compound, space group, system, experimental value, method, volume [Å³ per atom]
TlGaPAs, R3m, -, -, DFT-PBEsol, 24.8
molybdenum phosphide (MoP), P-6m2, at 16 GPa, MoP (P-6m2) at ambient pressure: volume = 14.35 Å³/atom (diffraction), PET-OMAD-S (machine-learned potential), 13.2
beryllium carbide (Be2C), Fm-3m, at 10 GPa, Be2C (Fm-3m) at ambient pressure: volume = 6.77 Å³/atom (diffraction), DFT-PBEsol, 6.4
zinc blende GaP, -, -, volume = 20.24 Å³/atom (diffraction), SevenNet-0 (machine-learned potential), 20.9
LiAg, P4/nmm, 4 + 4 superlattice, LiAg (Pm-3m): volume = 15.90 Å³/atom (diffraction), DFT-r2SCAN, 17.9
bcc K, -, -, "volume = 72.23 Å³/atom (78 K, diffraction)", DFT-r2SCAN, 76.5
diamond (C), -, at 8 GPa, C (Fd-3m) at ambient pressure: volume = 5.67 Å³/atom (diffraction), non-SCC DFTB (tight binding), 5.6
zinc blende GaSb, F-43m, -, -, PET-MAD-S 1.6 (machine-learned potential), 28.9
cubic perovskite CsHgF3, -, at 10 GPa, CsHgF3 (Pm-3m) at ambient pressure: volume = 19.09 Å³/atom (diffraction), DFT-r2SCAN, 17.2
w-BN, -, -, BN (F-43m): volume = 5.91 Å³/atom (diffraction), WC, 6.0
B1 RbBr, -, -, volume = 40.65 Å³/atom (diffraction), DFT-PBE, 43.2
MoV2 intermetallic, Fd-3m, -, -, DFT-PBEsol, 13.9
cubic CdSe, F-43m, -, CdSe (P63mc): volume = 28.05 Å³/atom (diffraction), DFT (LDA), 27.3
GaAuPdSn intermetallic, P3m1, -, -, SevenNet-l3i5 (machine-learned potential), 20.4
rutile SnO2, -, at 8 GPa, SnO2 (P42/mnm) at ambient pressure: volume = 11.97 Å³/atom (diffraction), revPBE+D3, 12.3
tantalum phosphide (TaP), P-6m2, -, -, DFT-r2SCAN, 15.8
Ru, Fm-3m, -, Ru (P63/mmc): volume = 13.57 Å³/atom (diffraction), SCAN, 13.2
theta-Al2Cu, I4/mcm, at 1.5 GPa, Al2Cu (I4/mcm) at ambient pressure: volume = 14.96 Å³/atom (diffraction), EAM (force field), 14.6
rock salt SrS, Fm-3m, -, volume = 27.14 Å³/atom (diffraction), DFT-PBE, 28.1
Li, Im-3m, -, "volume = 21.05 Å³/atom (20 K, diffraction)", DFT-PBEsol, 20.3
In, I4/mmm, +2% uniaxial strain along [100], unstrained In (I4/mmm): volume = 26.02 Å³/atom (diffraction), DFT-r2SCAN, 26.3
InGaPSb, P4mm, -, -, DFT-PBEsol, 23.8
cobalt telluride (CoTe), P63/mmc, -, -, DFT (LDA), 16.4
AlB2N2P, P3m1, "(0001) biaxial strain, ε = -1.5%", -, PET-OMat-S (machine-learned potential), 9.4